r2SCAN+U+rVV10 predicts that Y₂BiNiO₆ (space group P-1) has a mean atomic volume of 12.7 Å³/atom. r2SCAN+rVV10 gives Zr₂Pb (space group I4/mmm) a mean atomic volume of 22.9 Å³/atom. HSE06 predicts that KBa₂Be₂(BC₄O₁₂)(CO₃)₂ (space group C2) has a mean atomic volume of 12.8 Å³/atom. r2SCAN predicts that Sc₅C₃As (space group Pnnm) has a mean atomic volume of 15.5 Å³/atom. r2SCAN+U predicts that CoIBr (space group I2₁2₁2₁) has a mean atomic volume of 35.2 Å³/atom. r2SCAN gives Ti₆Se₇S₂ (space group R-3) a mean atomic volume of 20.6 Å³/atom. r2SCAN predicts that ScAlTiO5 (space group P-1) has a mean atomic volume of 11.4 Å³/atom. r2SCAN+rVV10 predicts that Cu₂P₂O₇ (space group Cmcm) has a mean atomic volume of 11.3 Å³/atom. In experiments on Cu2P2O7 (C2/m), the volume is 10.91 Å³/atom (diffraction). r2SCAN predicts that SrSn₂Se₅ (space group Cmcm) has a mean atomic volume of 26.9 Å³/atom. r2SCAN gives MgNb₂N₄ (space group I-42d) a mean atomic volume of 12.3 Å³/atom. r2SCAN+rVV10 predicts that Mn₂GeTaSe₆ (space group R-3) has a mean atomic volume of 22.8 Å³/atom. r2SCAN+rVV10 gives MnFeSe₂I (space group P-1) a mean atomic volume of 27.8 Å³/atom.